According to r²SCAN and r²SCAN+rVV10, C4H12O14P2Zn [P-1] has an ε∞ of 2.41, a phonon contribution to the static permittivity of 2.15, an index of refraction (n) of 1.55, an optical anisotropy Δn of 0.082, a below-gap reflectance of 0.047 and an αel of 23.0 Å³ per formula unit.
At the HSE06+SOC level, holes in AgCO2 [P21/c] shows a Seebeck coefficient S at T = 900 K and doping concentration 1e+18 cm⁻³ of 853 μV/K, a Seebeck coefficient S at T = 900 K and doping concentration 1e+19 cm⁻³ of 654 μV/K, a Seebeck coefficient S at T = 900 K and doping concentration 1e+20 cm⁻³ of 456 μV/K and a Seebeck coefficient S at T = 900 K and doping concentration 1e+21 cm⁻³ of 256 μV/K.
At the r²SCAN+U and HSE06 level, tetragonal BaLa2Cr2O7 [I4/mmm] shows a highest longitudinal-optic (LO) polar mode frequency of 693 cm⁻¹.
According to r²SCAN+rVV10, monoclinic ordered SrSe0.2S0.8 [C2/m] (temperature: 300 K) has a cubic force at classical thermal amplitudes (% of harmonic) of 17, a four-phonon percentage of the total scattering rate of heat-carrying phonons of 7 and an off-diagonal contribution to lattice thermal conductivity in percent of 2.
At the r2SCAN level, orthorhombic Nb7B4C4 [Immm] shows a one-dimensional r.m.s. amplitude of vibration of niobium atoms at 0 K of 0.030 Å, a one-dimensional r.m.s. amplitude of vibration of boron atoms at 0 K of 0.053 Å and a one-dimensional r.m.s. amplitude of vibration of carbon atoms at 0 K of 0.050 Å.
According to r2SCAN, monoclinic Na5OsO6 [C2/m] has a cohesive energy with SOC of 4.14 eV/atom.
At the r2SCAN level, orthorhombic holmium sesquisulfide (Ho2S3) [Pnma] (temperature: 600 K) shows a median free path of the heat carriers of 12 nm, a thermal-conductivity-weighted median phonon group velocity of 2.3 km/s and a median relaxation time of heat-carrying phonons of 5.1 ps.
At the r²SCAN+rVV10 level, monoclinic AuAsO2 [C2] (temperature: 600 K) shows an a-axis phonon thermal conductivity κph of 1.8 W m⁻¹ K⁻¹, a b-axis lattice thermal conductivity of 0.90 W m⁻¹ K⁻¹ and a lattice thermal conductivity along the c axis of 0.70 W m⁻¹ K⁻¹.
At the r2SCAN level, hexagonal Ba3GdRe2O9 [P63/mmc] shows a one-dimensional r.m.s. amplitude of vibration of barium atoms at 298 K of 0.094 Å, a one-dimensional r.m.s. amplitude of vibration of gadolinium atoms at 298 K of 0.061 Å, a one-dimensional r.m.s. amplitude of vibration of rhenium atoms at 298 K of 0.058 Å and a one-dimensional r.m.s. amplitude of vibration of oxygen atoms at 298 K of 0.107 Å.
At the r²SCAN+rVV10 level, monoclinic In6Se7 [P21/m] shows a cell volume per atom of 26 Å^3/atom. In the lab, In6Se7 (P21) shows a volume of 25.55 Å³/atom (diffraction).
At the r2SCAN level, orthorhombic La(CN2)F [Cmcm] shows a one-dimensional r.m.s. amplitude of vibration of lanthanum atoms at 0 K of 0.034 Å, a one-dimensional r.m.s. amplitude of vibration of carbon atoms at 0 K of 0.056 Å, a one-dimensional r.m.s. amplitude of vibration of nitrogen atoms at 0 K of 0.061 Å and a one-dimensional r.m.s. amplitude of vibration of fluorine atoms at 0 K of 0.067 Å.
At the r²SCAN+rVV10 level, orthorhombic La2OSe2 [Pnma] (temperature: 600 K) shows a lattice thermal conductivity κL of an individual 100 nm crystallite along the a axis of 0.49 W m⁻¹ K⁻¹, a single-grain lattice thermal conductivity κl (b axis, 100 nm grain) of 1.6 W m⁻¹ K⁻¹ and a c-axis κph within one 100 nm crystallite of 0.96 W m⁻¹ K⁻¹.
At the HSE06 level, rhombohedral Ba3La4O9 [R3] shows an ε∞ of 3.71, an index of refraction (n) of 1.92, an optical anisotropy Δn of 0.008, a below-gap reflectance of 0.100 and an αel of 35.8 Å³ per formula unit.
At the r²SCAN+SOC level, electrons in SrHf(BO3)2 [R-3] shows a Seebeck coefficient S at T = 600 K and doping concentration 1e+18 cm⁻³ of -747 μV/K, a Seebeck coefficient S at T = 600 K and doping concentration 1e+19 cm⁻³ of -549 μV/K, a Seebeck coefficient S at T = 600 K and doping concentration 1e+20 cm⁻³ of -353 μV/K and a Seebeck coefficient S at T = 600 K and doping concentration 1e+21 cm⁻³ of -167 μV/K.
At the r²SCAN+SOC level, p-type conduction in lucabindiite (KAs4O6Cl) shows a Seebeck coefficient S at T = 900 K and doping concentration 1e+18 cm⁻³ of 793 μV/K, a Seebeck coefficient S at T = 900 K and doping concentration 1e+19 cm⁻³ of 595 μV/K, a Seebeck coefficient S at T = 900 K and doping concentration 1e+20 cm⁻³ of 396 μV/K and a Seebeck coefficient S at T = 900 K and doping concentration 1e+21 cm⁻³ of 198 μV/K.
According to r2SCAN, hexagonal BaCa2In6O12 [P-6] has a spontaneous polarisation of 0.0 μC cm⁻².